Simulation summary

We ran DFT-PBEsol on TaP4 in P4/mmm, #123 and found that its enthalpy of formation is -0.29 eV atom⁻¹.
We ran WC on RbHg2BO3F2 in R32, #155 (remark: doubtful: it includes the strain energy of another functional's geometry) and found that its enthalpy of formation is -1.53 eV atom⁻¹.
We ran MACE-MPA-0 (machine-learned potential) on SrLaScO4 in I4mm, #107 and found that its enthalpy of formation is -3.41 eV atom⁻¹.
We ran DFT-PBEsol on PbSrZr2O6 in Pmm2, #25 (remark: doubtful: it includes the strain energy of another functional's geometry) and found that its enthalpy of formation is -2.97 eV atom⁻¹.
We ran WC on CrVO4-type PVO4 in Cmcm, #63 (remark: not the ground state; doubtful: it includes the strain energy of another functional's geometry) and found that its enthalpy of formation is -2.26 eV atom⁻¹.
We ran DFT-PBEsol on GaAlNSb in Pmc21 (remark: doubtful: it includes the strain energy of another functional's geometry) and found that its enthalpy of formation is -0.22 eV atom⁻¹.
We ran SCAN on Re2AlB2 in Cmmm, #65 (remark: doubtful: it includes the strain energy of another functional's geometry) and found that its enthalpy of formation is -0.23 eV atom⁻¹.
When InBAsSb in R3m, #160 is calculated with DFT-PBEsol, the enthalpy of formation is 0.14 eV atom⁻¹.
When a two-dimensional structure of NiNbSe4 is calculated with DFT-PBEsol, the enthalpy of formation is -0.47 eV atom⁻¹.
We ran MS2 on Co2FeAl in Cmmm, #65 (Cmmm order with 67% unlike pairs) (remark: doubtful: it includes the strain energy of another functional's geometry) and found that its enthalpy of formation is -0.46 eV atom⁻¹. In experiments on Co2FeAl (alloy, Pm-3m), the formation enthalpy is -90 kJ/mol, or -0.2332 eV/atom (298 K, high-temperature direct synthesis calorimetry).
We ran SevenNet-0 (machine-learned potential) on Al3B5As8 in Pm, #6 (remark: doubtful: it includes the strain energy of another functional's geometry) and found that its enthalpy of formation is 0.09 eV atom⁻¹.
We ran WC on Pt2Ge3 in P-3m1, #164 (remark: doubtful: it includes the strain energy of another functional's geometry) and found that its enthalpy of formation is -0.25 eV atom⁻¹.
When CuZr in Pm-3m is calculated with SCAN (remark: doubtful: it includes the strain energy of another functional's geometry), the enthalpy of formation is -0.16 eV atom⁻¹.
We ran MACE-MPA-0 (machine-learned potential) on ordered Mg0.5Cd0.25Zn0.25Se in Pm, #6 and found that its enthalpy of formation is -0.96 eV atom⁻¹.
We ran DFT-PBEsol on ScGaO3 in R32, #155 and found that its enthalpy of formation is -2.73 eV atom⁻¹.
We ran DFT (r2SCAN) on MgCdGe2O6 in R3 (remark: doubtful: it includes the strain energy of another functional's geometry) and found that its enthalpy of formation is -2.00 eV atom⁻¹.
When PbCdS2 in R-3m is calculated with DFT-PBE, the enthalpy of formation is -0.53 eV atom⁻¹.
We ran PBE+D3(BJ) on BiAlSe3 in R3c, #161 and found that its enthalpy of formation is -0.52 eV atom⁻¹.
When ordered InP0.5As0.5 in C2, #5 is calculated with MS2 (remark: doubtful: it includes the strain energy of another functional's geometry), the enthalpy of formation is -0.23 eV atom⁻¹.
When Li2CrO4 in Cmcm, #63 is calculated with DFT-PBEsol, the enthalpy of formation is -2.05 eV atom⁻¹. Experiment gives Li2CrO4 (R-3) a formation enthalpy of -1389 kJ/mol, or -2.056 eV/atom (298.15 K, National Bureau of Standards evaluation of thermochemical measurements).
When Sr2SeCl2 in Ibam is calculated with PET-MAD-S 1.6+D3(BJ) (machine-learned potential), the enthalpy of formation is -2.52 eV atom⁻¹.
When Sr2SnPbO6 in P4/mmm, #123 is calculated with DFT-PBE, the enthalpy of formation is -1.85 eV atom⁻¹.
When Ni3Fe4 in C2/m, #12 is calculated with PET-OMat-S (machine-learned potential), the enthalpy of formation is 0.09 eV atom⁻¹.
When Cu6InBi in Pmm2, #25 is calculated with SCAN (remark: doubtful: it includes the strain energy of another functional's geometry), the enthalpy of formation is 0.11 eV atom⁻¹.
We ran RPBE on TiSiC2 in R3m, #160 (remark: doubtful: it includes the strain energy of another functional's geometry) and found that its enthalpy of formation is -0.13 eV atom⁻¹.
When ordered W0.25Mo0.75S2 in Pmm2, #25 is calculated with rev-vdW-DF2, the enthalpy of formation is -1.02 eV atom⁻¹.
We ran DFT-PBEsol on ordered Hf0.25Zr0.5Ti0.25Se2 in P-42m, #111 and found that its enthalpy of formation is -1.03 eV atom⁻¹.
We ran DFT (r2SCAN) on SrPbRu2O6 in I-42m, #121 (remark: doubtful: it includes the strain energy of another functional's geometry) and found that its enthalpy of formation is -1.62 eV atom⁻¹.
When Sr2TiMnS6 in Fm-3m, #225 is calculated with DFT (LDA), the enthalpy of formation is -1.40 eV atom⁻¹.
We ran SevenNet-0+D3(BJ) (machine-learned potential) on HgBe2S2Se in Imm2, #44 and found that its enthalpy of formation is -0.70 eV atom⁻¹.
When MoReS4 in Cm, #8 is calculated with r²SCAN+rVV10 (remark: doubtful: it includes the strain energy of another functional's geometry), the enthalpy of formation is -0.73 eV atom⁻¹.
When TaVSe5 in Pm, #6 is calculated with DFT-PBEsol (remark: doubtful: it includes the strain energy of another functional's geometry), the enthalpy of formation is -0.34 eV atom⁻¹.